Computed values

Formula	Space group	Case	experimental value	Method	Remark	Result
BiSbSeTe2	R3m	2D sheet, 2L	-	PBE+D3(BJ)	doubtful	VBM depth below vacuum 4.98 eV
monoclinic AlGaO3	-	V_Al^{0} defect, supercell size: 30 atoms, reference: pure elements	-	DFT-LDA	-	formation enthalpy 13.16 eV
Co2NiSi6	P-3m1	-	-	DFT-LDA	-	enthalpy of formation -0.59 eV/atom
TiTaRu2	P4/mmm	(110) surface, 8.7 Å film	-	r²SCAN	doubtful: it includes the strain energy of another functional's geometry	surface energy γ 2.38 J/m2
AsNbO10Ta2	Amm2	-	-	GGA-PBE	-	cell volume per atom 16.4 Å^3/atom
LaLuTaAsO8	Cm	-	-	MACE-MPA-0 (machine-learned potential)	-	cell volume per atom 12.8 Å^3/atom
B8CrFe	P2/m	-	-	PET-OMat-S (machine-learned potential)	-	incompressibility 257 GPa
In2SSe	P-3m1	-	-	PBE+D3(BJ)	-	effective mass of electrons 0.10 mₑ
MoS2Se2Ti	P3m1	Se_S^{0} defect (next to 3 Ti), 24-site supercell	-	PBE+D3(BJ)	-	electronic density of states near the Fermi level (within about 0.4 eV) 0.268 states/eV per atom
PdSi2Ti	Pmc21	(010) facet, 14.3 Å slab	-	DFT-LDA	doubtful: it includes the strain energy of another functional's geometry	surface energy γ 1.83 J/m2
Cu2O	Pn-3m	(111) surface, 4.9 Å film	-	vdW-DF-cx	doubtful: it includes the strain energy of another functional's geometry	surface energy γ 1.04 J/m2
BiCdSbSn	R3m	(11-20) facet, 9.4 Å slab	-	PET-MAD-S 1.6 (machine-learned potential)	-	surface energy γ 0.42 J/m2
rock-salt lanthanum monoselenide	Fm-3m	(001) facet, 12.2 Å slab	-	GGA-PBE	-	electron work function 2.49 eV
rhombohedral elemental antimony	R-3m	-	volume 30.20 Å³/atom (diffraction)	GGA-PBEsol	-	cell volume per atom 29.6 Å^3/atom
L12 PtFe3	Pm-3m	-	saturation moment per atom 2.24 μB (Cu3Au type, 0 K, ordered state)	GGA-PBEsol	-	total magnetic moment per atom 2.16 μB/atom
La3O6Y	Pm	-	-	GGA-PBEsol	-	enthalpy of formation -3.49 eV/atom
paraelectric lithium metatantalate	-	-	LiTaO3 (R3c): volume 10.57 Å³/atom (293 K, diffraction)	GGA-PBEsol	-	cell volume per atom 10.6 Å^3/atom
In3PSb2	Imm2	(010) surface, 13.4 Å film	-	GGA-PBE	-	VBM depth below vacuum 4.55 eV
C3ScZr2	I4/mmm	V_Sc^{0} defect, supercell size: 30 atoms, reference: pure elements	-	PET-MAD-S 1.6 (machine-learned potential)	-	formation enthalpy 8.51 eV
chalcopyrite BeSiAs2	I-42d	S substituting for As, 1 in 16	-	GGA-PBEsol	doubtful	net spin magnetisation per cell 0.302 μB; largest single-site spin moment (m_max) 0.020 μB
zinc-blende cadmium(II) selenide	-	Se_i^{0} defect, 32-site supercell	undoped CdSe (zincblende, F-43m): band gap 1.7 eV (300 K)	HSE06@PBE	-	theoretical largest eigenvalue gap in the neighborhood of the Fermi level 1.252 eV; theoretical highest occupied to lowest unoccupied eigenvalue gap 1.252 eV
HfN6Zr5	C2/m	(010) facet, 9.6 Å slab	-	GGA-PBEsol	-	electron work function 2.75 eV
Co2FeTi	Fm-3m	-	-	EAM (force field)	-	incompressibility 170 GPa
Si5Sn3	P-43m	-	-	GFN1-xTB (tight binding)	-	incompressibility 73 GPa
ScAlN2	P3m1	(11-20) surface, 6.7 Å film	-	GGA-PBE	-	VBM depth below vacuum 4.37 eV
AlInP2	Pmc21	(110) facet, 10.4 Å slab	-	HSE03	-	CBM depth below vacuum 3.70 eV
palladium ditelluride	Pa-3	(001) facet, 6.7 Å slab	-	PET-OMat-S (machine-learned potential)	-	surface energy γ 0.20 J/m2
In2AlN3	Imm2	(010) surface, 15.2 Å film	-	revTPSS	-	VBM depth below vacuum 5.04 eV
Mo2Te6W	-	2D sheet	-	HSE	-	VBM depth below vacuum 5.13 eV
ClCrO4Sr2	Pbcm	-	-	r²SCAN	-	largest single-site spin moment (m_max) 0.746 μB
HfO6SiSr2	Fm-3m	(110) facet, 10.9 Å slab	-	GGA-PBEsol	-	VBM depth below vacuum 5.16 eV
PbSrTe2	R-3m	(11-20) facet, 4.7 Å slab	-	HSE06@PBE	-	theoretical energy band gap 2.76 eV